PBE+D3(BJ) run on ZrSe2 (P-3m1), -1% uniaxial strain along [1-100] finished: volume = 24.0 Å³ per atom
WC run on Cd2NF (R-3m), +1.5% uniaxial strain along [0001], other dimensions held finished: theoretical band gap = 0.00 eV [observed: unstrained Cd2NF (alloy, Fm-3m): optical gap = 2.48 eV (298 K, UV-vis diffuse reflectance)]
PBE+U run on cubic Laves phase ErAl2 (remark: doubtful) finished: volume = 20.0 Å³ per atom
MACE-MPA-0 (machine-learned potential) run on K2W3O9 (P-3m1), -1.5% uniaxial strain along [11-20] finished: volume = 13.4 Å³ per atom
GLLB-SC run on SnCl4 (P2/c) (remark: doubtful) finished: hole mass (harmonic mean over directions) = 2.472 m_e
MACE-MPA-0 (machine-learned potential) run on Au2SnCO (Amm2) finished: energy of formation = 0.28 eV per atom
GGA-PBEsol run on Ba2HfPbO6 (I4/m) finished: shear modulus (Hill average) = 46.87 GPa, Young's modulus (Hill average) = 126.8 GPa, elastic constant C11 = 236.5 GPa, elastic constant C12 = 87.79 GPa, elastic constant C13 = 94.01 GPa
r²SCAN run on ScYLu2O6 (R32) finished: theoretical smallest direct gap = 3.484 eV
WC run on LiCrRu2 (Fm-3m), +1% biaxial strain in the (001) plane finished: density of states within about 0.2 eV of the Fermi level = 0.820 states/eV per atom, mean Fermi velocity = 3.435 10⁵ m/s
DFT-LDA run on Ti7PdSi8 (Pm) (remark: doubtful: it includes the strain energy of another functional's geometry) finished: energy of formation = -0.75 eV per atom
PET-MAD-S 1.6 (machine-learned potential) run on Ru3Ga4 (C2/m), +1% biaxial strain in the (100) plane finished: volume = 16.4 Å³ per atom
PET-OMat-S (machine-learned potential) run on Si5C3Ge2 (Imm2) finished: volume = 14.1 Å³ per atom